According to PBE+U, the rubidium chromium vanadium fluoride Rb2CrVF10 (Pmc21, no. 26) has a volume of 17.0 Å^3/atom.

When Nd2O2Te (I4/mmm) is measured, the volume is 20.75 Å³/atom (diffraction). According to GGA-PBEsol, neodymium oxytelluride (Nd2O2Te) (P-3m1, no. 164) has a volume of 20.1 Å^3/atom.

At the optB88-vdW level, Mn2FeNi intermetallic (P4/mmm, no. 123) shows a volume of 11.7 Å^3/atom.

At the GFN1-xTB (tight binding) level, the tin silicide SnSi9 (I-4, no. 82) shows a volume of 22.7 Å^3/atom.

At the GGA-PBEsol level, BiSb (R3m) shows a volume of 32.1 Å^3/atom.

Measurements on unstrained WSe2 (P63/mmc) find a volume of 20.15 Å³/atom (diffraction). At the PET-OMAD-S+D3(BJ) (machine-learned potential) level, 2H-WSe2 (P63/mmc) (+1.2% biaxial strain in the (0001) plane) shows a volume of 19.2 Å^3/atom.

According to PET-MAD-S 1.6 (machine-learned potential), AlBP2 (Cm, no. 8) has a volume of 17.3 Å^3/atom.

At the PET-OMat-S (machine-learned potential) level, the gallium aluminum nitride Ga5AlN6 (P31m, no. 157) (uniaxially strained by -2% along [11-20]) shows a volume of 11.4 Å^3/atom.